Computed values

Q: What does r²SCAN+rVV10 give for germanium(II) sulfide [P3m1] (under biaxial strain of +2% in the (0001) plane)?
A: The V/N is 24.0 A^3/atom.
In the lab, unstrained GeS (Pnma) shows a volume of 20.54 Å³/atom (diffraction).

Task: estimate the DFT (PBEsol) result for VCu3S3Se [R3m] (remark: without LO-TO splitting).
Answer: highest-frequency Γ mode without LO–TO splitting 444 1/cm

Task: estimate the MGGAC result for Zn5S4Te [P3m1] (uniaxial strain ε = -1% along [1-100]).
Answer: calculated Eg 1.13 eV

Task: estimate the DFT (PBEsol) result for CuLaBaO4 [I4mm] (under biaxial strain of +3% in the (001) plane) (remark: without LO-TO splitting).
Answer: highest-frequency Γ mode without LO–TO splitting 504 1/cm

Task: estimate the HISS result for trimanganese silicide [Pm-3m] (using the Mn3Ge cell parameters) (remark: doubtful; without LO-TO splitting).
Answer: highest-frequency Γ mode without LO–TO splitting 224 1/cm

Q: What does PET-OMat-S+D3(BJ) (machine-learned potential) give for AuS2Br [C2221]?
A: The V/N is 25.9 A^3/atom.

Q: What does PET-MAD-S 1.6 (machine-learned potential) give for Pd6CdMg3Si2 [R3m]?
A: The V/N is 16.2 A^3/atom.

Task: estimate the optB86b-vdW result for RuKO3 [P4/mmm].
Answer: DOS near EF (about ±0.2 eV) 0.781 states/eV per atom

Task: estimate the PET-OMat-S (machine-learned potential) result for AgPdY2 [P4/mmm] (under biaxial strain of -2% in the (110) plane).
Answer: total energy per atom referenced to zero strain 6.955 meV/atom and average in-plane stress (σxx + σyy)/2 (tensile > 0) -2.481 GPa

Task: estimate the TASK result for Zn2HgCdSe4 [Cm].
Answer: harmonic mean of the directional hole effective masses 0.364 m_0

Task: estimate the r2SCAN meta-GGA result for B19 IrW (under biaxial strain of +1.6% in the (001) plane).
Answer: V/N 15.2 A^3/atom
In the lab, unstrained IrW (Pmma) shows a volume of 14.78 Å³/atom (diffraction).

Q: What does MACE-MPA-0 (machine-learned potential) give for Ga3AlN2As2 [P3m1]?
A: The V/N is 17.2 A^3/atom.

Q: What does DFT-LDA give for Bi3Sc6TeSe2 [C2/m] (remark: doubtful: it includes the strain energy of another functional's geometry)?
A: The formation energy per atom is -1.14 eV atom⁻¹.

Task: estimate the r2SCAN meta-GGA result for RbLiTeCl6 [P312].
Answer: calculated Eg 3.36 eV

Q: What does PET-MAD-S 1.6 (machine-learned potential) give for PbGeSeTe [R3m]?
A: The modulus of rigidity (Hill average) is 16.76 GPa, the VRH Young's modulus is 41.81 GPa, the C11 is 64.82 GPa, the C12 is 16.68 GPa, the C13 is 20.33 GPa and the C33 is 26.58 GPa.

Q: What does r2SCAN meta-GGA give for RhRuBaP2 [I-4m2]?
A: The mass per unit volume is 6.716 g/cm³, the mean nearest-neighbor separation is 2.544 angstrom, the unit cell dimension a is 3.978 angstrom, the length of lattice vector c is 12.60 angstrom and the Ru-site bond length averaged over the 4 nearest neighbours is 2.325 angstrom.